PtO2 (P63mc): theory against experiment

Lattice constant c: experiment: 8.32 Å (CdI2-type II, doubled c, X-ray powder diffraction) | calculated: PBE+D3(BJ) 8.442 Å; r2SCAN+D3(BJ) 8.308 Å
Lattice constant a: experiment: 3.1 Å (powder) | calculated: PBE+D3(BJ) 3.145 Å; r2SCAN+D3(BJ) 3.128 Å